Computed values

## Al3As2Sb in P3m1, biaxially strained by -0.5% in the (0001) plane
GGA-PBEsol results
hole mass (harmonic mean over directions): 0.270 m_e
energy relative to the unstrained cell: 0.584 meV/atom
mean in-plane stress, positive in tension: -0.716 GPa

## rock-salt germanium(II) telluride
LAK results
energy of formation: 0.11 eV per atom
lab value: GeTe (R3m): formation enthalpy -33.5 kJ/mol, or -0.174 eV/atom

## Sr2ZnMoO6 in Fm-3m
GGA-PBEsol results
volume: 12.3 Å³ per atom
lab value: Sr2ZnMoO6 (I4/m): volume 12.46 Å³/atom (diffraction)

## HfSnSi2O8 in I-4m2
GGA-PBEsol results
hole mass (harmonic mean over directions): 2.304 m_e

## Re3C in Cmcm
r²SCAN results
volume: 12.3 Å³ per atom

## rock-salt TiC in Fm-3m
revPBE results
elastic constant C44: 169.9 GPa
Poisson's ratio (Hill average): 0.206
longitudinal speed of sound in a polycrystal: 9.947 km/s
transverse speed of sound in a polycrystal: 6.055 km/s
elastic Debye temperature: 914.5 K
lab value: C44 175 GPa, Poisson's ratio 0.186, longitudinal speed of sound 10.12 km/s (ceramic, ultrasonic pulse-echo), transverse speed of sound 6.1 km/s (ceramic, 96% dense, pulse-echo ultrasonic), Debye temperature 929 K (300 K)

## Fe5Pt3Ni2 in P4/mmm
GGA-PBEsol results
lattice constant a: 2.627 Å
lattice constant c: 18.00 Å
density: 13.13 g/cm³
mean distance to the nearest neighbour: 2.543 Å
shortest distance from Fe to its first shell of neighbours: 2.486 Å
longest distance from Fe to its first shell of neighbours: 2.655 Å

## layered hexagonal scandium(III) nitride
GGA-PBEsol results
remark: without LO-TO splitting
top optical phonon: 503 cm⁻¹
lab value: ScN (Fm-3m): highest zone-centre phonon 340.7 cm⁻¹ (film, spectroscopic ellipsometry)

## V3MoNi8 in C2/m, [001]–[010] shear strain: +3.6%
GGA-PBEsol results
density of states within about 0.4 eV of the Fermi level: 0.805 states/eV per atom
energy relative to the unstrained cell: 6.639 meV/atom
shear stress: 5.282 GPa

## TlO4Cl in F-43m, biaxially strained by +3% in the (001) plane
GGA-PBE results
density: 4.117 g/cm³
mean distance to the nearest neighbour: 1.757 Å
shortest distance from O to its first shell of neighbours: 1.473 Å
longest distance from O to its first shell of neighbours: 1.473 Å
strain normal to the (001) plane: -2.757 %
lab value: unstrained TlO4Cl (orthorhombic, Pnma): density 4.89 g/cm³

## LiAg3 in Cmmm, cell parameters taken from AuAg3
RPBE+SOC results
density of states within about 0.2 eV of the Fermi level: 0.313 states/eV per atom
mean Fermi velocity: 10.61 10⁵ m/s

## Hf5N5O2 in C2/m
r²SCAN results
remark: doubtful: it includes the strain energy of another functional's geometry
energy of formation: -2.43 eV per atom

## B4NPAs2 in Pmm2
PBE+D3(BJ) results
calculated band gap: 0.00 eV

## LiSbS2 in R-3m
r2SCAN+D3(BJ) results
calculated band gap: 1.18 eV

## GeSi2N4 in P21/m, +3% shear strain between [010] and [100]
PET-OMat-S (machine-learned potential) results
energy relative to the unstrained cell: 2.592 meV/atom
shear stress: 2.467 GPa

## ditantalum pentoxide in Cmmm, under uniaxial strain of +1% in the [010] direction
GGA-PBE results
energy relative to the unstrained cell: 1.028 meV/atom
uniaxial stress, positive in tension: 2.485 GPa

## Nb3Mo3PtAl in R3
PET-OMAD-S (machine-learned potential) results
elastic constant C44: 111.2 GPa

## PbSiGe2 in Pmm2, under uniaxial strain of -0.8% in the [100] direction
GGA-PBEsol results
density of states within about 0.2 eV of the Fermi level: 0.080 states/eV per atom
energy relative to the unstrained cell: 0.479 meV/atom
uniaxial stress, positive in tension: -0.680 GPa

## manganese tetraboride in Immm, spin-restricted
GGA-PBEsol results
volume: 7.2 Å³ per atom
lab value: MnB4 (C2/m): volume 7.33 Å³/atom (diffraction)

## CdSn2CuO4 in Pmm2, at 6 GPa
r2SCAN+rVV10 results
density of states within about 0.2 eV of the Fermi level: 0.466 states/eV per atom

## InAlN2 in P3m1, -1% biaxial strain in the (0001) plane
LDA results
energy relative to the unstrained cell: 2.617 meV/atom
mean in-plane stress, positive in tension: -3.378 GPa

## SiSn in C2/m
r²SCAN results
mean distance from the Sn site to its 4 nearest neighbours: 2.687 Å

## Co2Ni3Si10 in I4/mmm, at 6 GPa
LAK results
density of states within about 0.4 eV of the Fermi level: 0.146 states/eV per atom

## NaBiO2 in R-3m
LDA results
mean electron mass: 0.34 electron masses